[WC] orthorhombic MnFeCoNi in No. 25 (remark: doubtful: it includes the strain energy of another functional's geometry): ΔE_f = 0.02 eV per atom
[rSCAN] cubic Li6CdCl8 in No. 225 (remark: doubtful: it includes the strain energy of another functional's geometry): ΔE_f = -1.91 eV per atom
[GGA-PBEsol] monoclinic PtNi3Si4 in No. 6: ΔE_f = -0.62 eV per atom
[GGA-PBE] tetragonal TbNiB4 in No. 139: ΔE_f = -0.58 eV per atom
[PET-MAD-S 1.6 (machine-learned potential)] WSnS4, two-dimensional (2D) nanosheet: ΔE_f = -0.38 eV per atom
[PW91] rhombohedral NiPt in No. 166 (remark: doubtful: it includes the strain energy of another functional's geometry): ΔE_f = -0.01 eV per atom; vs experiment: NiPt (P4/mmm): formation enthalpy -19 kJ/mol (298 K, calorimetry)
[PW91] trigonal Ag9InGeBi in No. 156 (remark: doubtful: it includes the strain energy of another functional's geometry): ΔE_f = 0.06 eV per atom
[GGA-PBEsol] monoclinic Pb2SnSeTe2 in No. 8: ΔE_f = -0.38 eV per atom